First-principles data

DFT (r2SCAN) gives As substituting for Sb (next to 1 Al and 3 Ga) in Ga2AlPSb2 in P3m1 (1 in 8) a unit-cell edge length a of 4.165 Å, a c lattice constant of 10.23 Å, an average distance from the impurity site to the 4 nearest atoms of 2.478 Å and a volumetric strain based on volume per atom of -2.103 %. DFT-LDA predicts that a sheet of Cr2Se2Te in R3m (1 layer) has a net spin moment of 1.20 μ_B/atom. GFN1-xTB (tight binding) predicts that Nb₂WMoS₈ in Pmm2, No. 25 has a mean density of states in a window of roughly ±0.4 eV centred on E_F of 0.644 states/eV per atom. PW91 predicts that the Br_S defect (site 2 of 3) in ZrTi₂S₆ in P-3m1, No. 164 (Br doping level: 16.7%) (remark: doubtful) has a total spin moment per cell of 0.000 μB and a largest local magnetic moment (spin contribution) of 0.000 μB. HSE06@PBE predicts that WSSe in R3m, No. 160 has a computed minimum direct band gap of 2.336 eV. Experiment gives WSSe (alloy, P63/mmc) an optical gap of 1.77 eV (1 layer, micro-photoluminescence peak). DFT (PBE) gives the (010) facet of GeSiO₄ in P2₁/c, No. 14 (thickness t = 8.7 Å) an avg. NN distance r_NN of 1.775 Å, a film thickness t from the outermost nuclear positions of 8.448 Å and a shortest interatomic distance of 1.714 Å. hybrid DFT (HSE06) predicts that a 2D form of Hf₂Zr₂Te₅Se₃ has a computed bandgap of 0.00 eV. DFT (PBE) gives the (100) facet of LaNiBP in P4/nmm, No. 129 (thickness t = 10.1 Å) (remark: doubtful: it includes the strain energy of another functional's geometry) a surface energy γ of 1.16 J m-2. PBE+D3(BJ) gives the P_Se defect (6-fold site) in Bi₃Se₄ in R-3m, No. 166 (P doping level: 6.25%) (remark: doubtful) a mean density of states in a window of roughly ±0.4 eV centred on E_F of 0.294 states/eV per atom. DFT (PBEsol) predicts that Ge2ZrTiO8 in I-4 has an enthalpy of formation of -2.52 eV/atom. PBEsol+D3(BJ) predicts that the (11-20) surface of GaAlO3 in R3c (4.9 Å film) (remark: doubtful: it includes the strain energy of another functional's geometry) has a surface energy γ of 2.21 J m-2. DFT (PBE) predicts that the Fe_Co defect in CoNiCu in P3m1, No. 156 (Fe doping level: 11.1%) has a mean density of states in a window of roughly ±0.4 eV centred on E_F of 1.054 states/eV per atom, a spin polarization P close to the Fermi level of -64.38 %, a total spin moment per cell of 20.9 μB and a largest local magnetic moment (spin contribution) of 2.717 μB. DFT (PBEsol) gives a neutral Hf-on-Ti antisite (site 1 of 2) in HfTi3N4 in Cmmm (32-atom cell) a mean radial displacement of the defect's first coordination shell (positive outward) of 0.033 Å and a largest displacement magnitude among host-lattice atoms of 0.039 Å. SevenNet-0 (machine-learned potential) gives ZrTiO₄ in I4₁/a, No. 88 a volume of 11.0 Å3/atom. RPBE predicts that a (10-10)-oriented film of Ta₂C (~8 Å thick) has a work function Φ of 3.58 eV. RPBE+D3 predicts that the (11-20) facet of K₄BePAs in R3m, No. 160 (thickness t = 14.2 Å) has a computed bandgap of 0.46 eV.